Computed values

Within rev-vdW-DF2, MoWTe4 (space group No. 8) (-0.8% uniaxial deformation along [010]) is found to have a calculated energy gap of 0.83 eV.

A two-dimensional (2D) nanosheet of MoSeTe was studied in AM05 (remark: doubtful: the gap is so narrow that the bands may be crossed or inverted), where its calculated energy gap equals 0.09 eV.

Within HSE06 hybrid DFT, Ge2STe (space group No. 6) ((100) in-plane biaxial strain of +0.8%) is found to have a calculated energy gap of 0.43 eV.

Within HSE06@PBE, InGaS2 (space group P-6m2) (-3.6% uniaxial strain along [0001]) is found to have a calculated energy gap of 1.50 eV.

Sc3InN4 (space group No. 187) (sheared by +1.5% between the [11-20] and [0001] axes) was studied in PBE+D3(BJ)-ATM, where its calculated energy gap equals 1.30 eV.

SnSi3O8 (space group No. 65) (sheared by +2.25% between the [010] and [001] axes) was studied in DFT (PBEsol), where its calculated energy gap equals 3.32 eV.

SnNiIn2 (space group No. 156) (pressure: 8 GPa) was studied in DFT (PBE), where its calculated energy gap equals 0.00 eV.

Within optB88-vdW, ScLuSi2O7 (space group No. 5) ((100) in-plane biaxial strain of +2.4%) is found to have a calculated energy gap of 4.59 eV.

In the lab, GeO2 (rutile, P42/mnm) shows a band gap of 4.68 eV (10 K, optical absorption). alpha-PbO2-type GeO2 (space group Pbcn) was studied in HSE06@PBE, where its calculated energy gap equals 3.13 eV.

Within GW (G0W0@PBEsol), BiF5 (space group I4/m) is found to have a calculated energy gap of 4.72 eV.

Within HSEsol, Pb2TiSnO6 (space group Amm2) is found to have a calculated energy gap of 3.40 eV.

AlInSc2O6 (space group No. 146) was studied in r2SCANh, where its calculated energy gap equals 5.32 eV.

Within DFT (PBEsol), CSi5N8 (space group No. 82) (-1.5% uniaxial deformation along [001]) is found to have a calculated energy gap of 2.17 eV.

Within HSEsol, antiperovskite BiCa3N (space group No. 221) is found to have a calculated energy gap of 0.98 eV.

ScBi2FeO6 (space group R3) (+2% biaxial strain in the (0001) plane) was studied in HSEsol (remark: not the ground state; doubtful: the step to a band edge, which was taken from another method's bands, may not hold here), where its calculated energy gap equals 3.44 eV.

Within HSE06@PBE, Al2GaInO6 (space group No. 146) is found to have a calculated energy gap of 4.64 eV.